formula & space group & case & method & remark & result & expt. \\
\hline
PdZr2 & No. 12 & - & PBEsol & doubtful: it relaxed to a cell whose proportions differ from the given one's by over 8% & calculated band-gap energy 0.00 eV & - \\
Ag2PtPd3S6 & No. 164 & - & TPSSh & - & V/N 18.5 Å³/atom & - \\
TlScLi2S2Se2 & No. 1 & -0.75% uniaxial strain along [010] & HSE06 & - & longest Tl–neighbour distance in the first coordination sphere 2.640 Å; strain averaged over the two transverse directions 0.297 % & - \\
kyawthuite (SbBiO4) & No. 15 & - & HSE06 & without LO-TO splitting & top zone-centre optical mode 692 cm^-1 & highest zone-centre phonon = 783 cm⁻¹ (powder, Raman) \\
Al5N2P3 & No. 160 & -0.8% uniaxial strain along [11-20] & r2SCAN & - & unit-cell parameter c 44.35 Å; density ρ 2.643 g/cm³; mean nearest-neighbor separation 2.084 Å; minimum first-shell distance around N 1.893 Å; longest N–neighbour distance in the first coordination sphere 2.129 Å; strain averaged over the two transverse directions 0.198 % & - \\
MoCaBa2O6 & No. 12 & - & PBEsol & - & lowest q = 0 optical phonon frequency ν_opt (minus sign if imaginary) 31.98 cm^-1 & - \\
ZnAuMg & No. 74 & - & SCAN+rVV10 & - & DOS near EF (about ±0.2 eV) 0.237 states/eV per atom & - \\
Li4KNBr2 & No. 166 & - & PET-OMat-S (machine-learned potential) & - & V/N 18.7 Å³/atom & - \\